## Au₂CuSn [R3m]
r2SCAN+D3(BJ)-ATM results
volume per atom: 19 Å³ per atom

## TaAu3 [Pmmm]
r2SCAN meta-GGA results
volume per atom: 17 Å³ per atom

## YWO₄ [Cmmm], biaxially strained by -2% in the (001) plane
BEEF-vdW results
volume per atom: 13 Å³ per atom

## ScRhCuAl [F-43m]
LAK results
volume per atom: 15 Å³ per atom

## PtPdAgMg [Pmmm]
PET-OMAD-S (machine-learned potential) results
volume per atom: 15 Å³ per atom

## MnPSe [Pmn2₁]
DFT (PBEsol) results
volume per atom: 14 Å³ per atom

## Ir₃Pt [R-3m]
DFT (PBEsol) results
volume per atom: 14 Å³ per atom

## BaSrLaRuO₆ [R3]
DFT-LDA results
remark: not the ground state
volume per atom: 15 Å³ per atom

## RuSi [Pnma]
r2SCAN-L results
volume per atom: 14 Å³ per atom

## AuAlI₄ [I-4]
r2SCAN+D3(BJ) results
volume per atom: 38 Å³ per atom

## strontium nitride hydride [P-3m1]
MACE-MPA-0 (machine-learned potential) results
volume per atom: 21 Å³ per atom

## InAl2P2As [I-4m2]
HSE06 hybrid DFT results
volume per atom: 23 Å³ per atom

## InGaAl₂N₄ [C2/m], at a pressure of 4 GPa
DFT (PBEsol) results
volume per atom: 10 Å³ per atom

## ordered NbAs₀.₄P₀.₆ [P-6m2]
HSE06 hybrid DFT results
volume per atom: 16 Å³ per atom

## NbRhCo₄ [F-43m]
DFT-LDA results
remark: doubtful
volume per atom: 11 Å³ per atom

## In₅AlSb₆ [Pmm2]
r2SCAN meta-GGA results
volume per atom: 34 Å³ per atom

## Hf4C2SbP [P-6m2]
HISS results
volume per atom: 16 Å³ per atom

## SrGa₂S₂Se₂ [Cccm]
r2SCAN+rVV10 results
volume per atom: 25 Å³ per atom

## Sr2IrRuFe2Sn4 [C222]
PET-OMat-S (machine-learned potential) results
volume per atom: 23 Å³ per atom

## HfRuSb [F-43m]
HSEsol results
volume per atom: 20 Å³ per atom

## LiTiRhGe [F-43m]
PET-OMAD-S (machine-learned potential) results
volume per atom: 13 Å³ per atom

## Ba₂Pd₃P [Pmm2]
r2SCAN meta-GGA results
volume per atom: 25 Å³ per atom

## scandium vanadate [P2/c]
PET-OMAD-S+D3(BJ) (machine-learned potential) results
volume per atom: 10 Å³ per atom
measured: ScVO4 (I41/amd): volume = 11.79 Å³/atom (296 K, diffraction)

## VAgGa [P4/nmm]
r2SCAN meta-GGA results
volume per atom: 15 Å³ per atom

## InAl2NAs2 [P3m1], -1% biaxial strain in the (0001) plane
r2SCAN meta-GGA results
volume per atom: 20 Å³ per atom

## BeZn₅SSe₅ [Pm]
MACE-MPA-0+D3(BJ) (machine-learned potential) results
volume per atom: 21 Å³ per atom

## Mo3Cr [Immm]
r2SCAN meta-GGA results
volume per atom: 15 Å³ per atom

## CuTlO₂ [R-3m]
HISS results
volume per atom: 15 Å³ per atom

## CoPdCu [Imm2]
r2SCAN meta-GGA results
volume per atom: 13 Å³ per atom

## LuAg₂In [I4/mmm]
OFR2 results
volume per atom: 20 Å³ per atom

## Ti₂Ru₂NiCuAl₂ [P-4m2]
LAK results
volume per atom: 14 Å³ per atom

## Pt₃Ga [R-3m]
r2SCAN meta-GGA results
volume per atom: 15 Å³ per atom
measured: Pt3Ga (P4/mbm): volume = 14.76 Å³/atom (diffraction)